Simulation summary

compound	symmetry	system	method	atomic volume [Å3/atom]	lab value
inverse Heusler Mn2CoGe	F-43m	-0.5% uniaxial strain along [001]	LDA	11	-
wurtzite indium(III) antimonide	-	-	PET-OMAD-S (machine-learned potential)	35	InSb (F-43m): volume 33.85 Å³/atom (diffraction)